Simulation summary

In experiments on V3S4 (P63/m), the volume is 16.99 Å³/atom (295 K, diffraction). We ran DFT-r2SCAN on V3S4 (space group P63/m) (spin-unpolarized) and found that its volume is 16.5 Å³ per atom.
When K2P3 (space group Fmmm) is calculated with DFT-r2SCAN, the volume is 28.7 Å³ per atom.
When TiSnS3 (space group Pnma) is calculated with r2SCAN+rVV10, the volume is 22.6 Å³ per atom.
Experiment gives NiSe (P63/mmc) a volume of 15.55 Å³/atom (diffraction). We ran DFT-r2SCAN on NiSe (space group Pca21) and found that its volume is 19.5 Å³ per atom.
We ran DFT-r2SCAN on Li2RhGa2 (space group R-3m) and found that its volume is 13.9 Å³ per atom.
As measured, La2MoO6 (I-42m) has a volume of 14.85 Å³/atom (diffraction). When La2MoO6 (space group I-42m) is calculated with DFT-HSE06, the volume is 16.5 Å³ per atom.
In the lab, ThB6 (Pm-3m) shows a volume of 9.94 Å³/atom (diffraction). We ran DFT-PBE on ThB6 (space group Pm-3m) and found that its volume is 9.9 Å³ per atom.
When Sr2Ca2Fe4O9 (space group I4/mmm) is calculated with DFT-r2SCAN, the volume is 12.6 Å³ per atom.
As measured, KNH2 (P21/m) has a volume of 13.86 Å³/atom (diffraction). We ran r2SCAN+rVV10 on KNH2 (space group P21/m) and found that its volume is 12.7 Å³ per atom.
We ran DFT-r2SCAN on PbTa2O6 (space group P63/mcm) and found that its volume is 14.6 Å³ per atom.
As measured, (C3H6O)(Br2) (C2/c) has a volume of 13.71 Å³/atom (110 K, diffraction). When (C3H6O)(Br2) (space group C2/c) is calculated with r2SCAN+D4, the volume is 13.3 Å³ per atom.
When BaAlGeBi (space group I4/mmm) is calculated with DFT-r2SCAN, the volume is 29.4 Å³ per atom.
We ran r2SCAN+U on BiGaO3 (space group Cm) and found that its volume is 14.3 Å³ per atom.
We ran DFT-r2SCAN on MgZr3Nb6 (space group P4mm) and found that its volume is 20.1 Å³ per atom.
When tavorite Fe(SO4)F (space group C2/c) is calculated with r2SCAN+U+rVV10, the volume is 12.1 Å³ per atom.
We ran DFT-r2SCAN on Ir4PtB2 (space group P-3m1) and found that its volume is 12.3 Å³ per atom.
When Rb2Te2 (space group Cmmm) is calculated with r2SCAN+rVV10, the volume is 39.1 Å³ per atom.
We ran DFT-r2SCAN on Na5Bi4Se9 (space group C2/m) and found that its volume is 26.6 Å³ per atom.
When NaLi2NbO4 (space group P3121) is calculated with DFT-HSE06, the volume is 12.6 Å³ per atom.
We ran DFT-PBE on Be2PN3 (space group Cmc21) and found that its volume is 7.9 Å³ per atom.
When Rb2CoO3 (space group C2/m) is calculated with r2SCAN+U, the volume is 19.1 Å³ per atom.
When NaMg2PBr2 (space group P-3m1) is calculated with r2SCAN+rVV10, the volume is 25.1 Å³ per atom.
We ran DFT-r2SCAN on Sc2RhPtGe2 (space group Pnma) and found that its volume is 17.2 Å³ per atom.
When TiTa2V3 (space group R-3m) is calculated with DFT-PBE, the volume is 15.6 Å³ per atom.